- tetragonal RuZn4Cd2 intermetallic (space group I4/mmm): HSE06 volume 17.2 Å³/atom
- ZrTiPd (space group I4mm): r2SCAN volume 18.0 Å³/atom
- CdHg2SSe2 (space group Cmc21): PBEsol volume 27.4 Å³/atom
- orthorhombic AuCu2Zn intermetallic (space group F222): OFR2 volume 13.3 Å³/atom
- monoclinic strontium yttrium gold selenide (SrYAuSe3) (space group P21/m): PET-OMAD-S (machine-learned potential) volume 25.1 Å³/atom
- SrMg2Ag2Sn2 (space group R-3m): PBEsol volume 23.6 Å³/atom
- In5PAs4 (space group Imm2): HSE06 volume 27.8 Å³/atom
- hexagonal YScIr intermetallic (space group P-62m): r²SCAN+SOC volume 21.7 Å³/atom
- HP3-SiS2: HSE06 volume 22.5 Å³/atom; vs experiment: volume 21.34 Å³/atom (diffraction)
- tetragonal Ti5Mo3 intermetallic (space group P4/mmm): EAM (force field) volume 16.7 Å³/atom
- hexagonal CoMg8 intermetallic (space group P-62m): PBEsol volume 20.5 Å³/atom
- Sc3CuZn3Si2 (space group P-62m): PBEsol volume 15.8 Å³/atom
- orthorhombic Mg2ScSn3 intermetallic (space group Cmmm): PBEsol volume 22.5 Å³/atom
- rhombohedral RbNa2Au3BiSb (space group R3m): SevenNet-l3i5+D3(BJ) (machine-learned potential) volume 26.7 Å³/atom
- MnFe5Co2 (space group Cmm2): MEAM (force field) volume 11.6 Å³/atom
- NiBiO4 (space group I41md): PET-OMat-S (machine-learned potential) volume 12.5 Å³/atom
- monoclinic Mg2ZrAg2Ga2 intermetallic (space group C2/m): r2SCAN volume 19.2 Å³/atom
- monoclinic Ga3AlP3As (space group Pm): LDA volume 20.6 Å³/atom
- Ti2PtAgAl2 (space group P-6m2): EAM (force field) volume 17.1 Å³/atom
- tetragonal ordered Cs1.5K0.5S (space group P-4m2): WC volume 40.2 Å³/atom
- monoclinic barium tungsten oxide (BaWO4) (space group P21/m): HSE06 volume 15.2 Å³/atom
- tetragonal Ta4Pt2CoNiCu4Al4 (space group I-42m): HSE06 volume 14.2 Å³/atom
- Mg2CdS2Te (space group Cm): PBEsol volume 20.8 Å³/atom
- monoclinic indium hafnium selenide (In2HfSe3) (space group P21/m): rev-vdW-DF2 volume 27.4 Å³/atom
- rhombohedral PtPdNi2 intermetallic (space group R-3m): MACE-MPA-0 (machine-learned potential) volume 13.5 Å³/atom
- triclinic Pt5Se3S (space group P1): r2SCAN volume 18.3 Å³/atom
- Co4Se7S (space group R3): PBEsol volume 15.4 Å³/atom
- tetragonal Ru2PtNiAl4 intermetallic (space group P4mm): PBEsol volume 13.1 Å³/atom
- orthorhombic strontium scandium silver selenide (SrScAgSe3) (space group Cmcm): r2SCAN volume 24.2 Å³/atom
- triclinic RbSnTe2S (space group P-1): PBEsol volume 34.7 Å³/atom
- Ti2Co2Cu (space group P4/mbm): PET-OMat-S (machine-learned potential) volume 13.3 Å³/atom
- double perovskite Sr2YTaO6: r2SCAN volume 14.1 Å³/atom; vs experiment: volume 14.04 Å³/atom (293 K, diffraction)